Calculations on the (110) PdPt4Ru surface in P4/mmm (5.8 Å film) with MS-B86bl yield a N(E) within ~0.2 eV of EF of 1.367 states/eV per atom.
Calculations on Si substituting for Ga in Co5Ni2Ga in Amm2 (1 in 4) with r2SCAN+rVV10 (remark: doubtful: it includes the strain energy of another functional's geometry) yield a substitution energy of -0.65 eV.
With DFT (PBEsol), we obtain for the (11-20) InCuAgAu2 surface in R3m (8.9 Å film) a γ_surf of 0.76 J/m^2.
With r2SCAN+SOC, we obtain for Sn3Pt2 in P6_3/mmc a N(E) within ~0.4 eV of EF of 0.307 states/eV per atom.
With DFT (r2SCAN), we obtain for substitutional Sn on the Ga site (site 3 of 3) in ordered In0.625Ga0.375Sb in P1 (1 in 6) a cell parameter a of 4.571 Å, a b of 7.875 Å, a c of 15.79 Å, an average distance from the dopant site to its 4 nearest neighbors of 2.886 Å and a relative variation of the volume per atom of 2.032 %.
Calculations on substitutional Pb on the Mo site in MoN in P3m1 (1 in 18) with r2SCAN+SOC yield a substitution energy of 4.71 eV.
With DFT (LDA), we obtain for Al2Cu2PtRhTi2 in P-4m2 a N(E) within ~0.4 eV of EF of 0.574 states/eV per atom.
Calculations on the (11-20) W6Ti surface in R-3 (17.6 Å film) with DFT (r2SCAN) yield a work function of 4.55 eV.
Calculations on the (100) surface of Rb3O4F in I4/mmm (8.1 Å film) with DFT (r2SCAN) yield a work function of 3.73 eV.
Calculations on Cd substituting for In in MnAgIn2Te4 in I-42m (1 in 8) with DFT (PBEsol) yield a N(E) within ~0.4 eV of EF of 0.285 states/eV per atom, a spin polarization P close to the Fermi level of -67.53 %, a net spin magnetisation per cell of 17.32 μ_B and a largest on-site spin moment of 3.989 μ_B.
Calculations on Fe in P6/mmm with MEAM (force field) yield a volume per atom of 11.9 A^3/atom. Experimentally, Fe (Im-3m) has a volume of 11.70 Å³/atom (8 K, diffraction).
With PET-MAD-S 1.6 (machine-learned potential), we obtain for Au5Ag3Ca2P4 in Pm a max. Γ phonon freq. (computed cell) of 310.2 cm^-1.
Calculations on a neutral Hg vacancy in Ag2HgI4 in I-4 (35-atom cell, from the pure elements) with TM (remark: doubtful: it includes the strain energy of another functional's geometry) yield a defect formation energy of 1.88 eV.
Calculations on SnGe8Si3 in Pm with DFT (r2SCAN) yield a cell parameter a of 6.969 Å, a b of 4.019 Å and a c of 9.844 Å.
Calculations on a two-dimensional (2D) nanosheet of FeNbSe2 in P2_1/c (1 layer) with r2SCAN+D3(BJ) yield a ΔHf of -0.55 eV per atom.
Calculations on AgPdSr2 in Fm-3m with PET-MAD-S 1.6 (machine-learned potential) yield a volume per atom of 27.2 A^3/atom.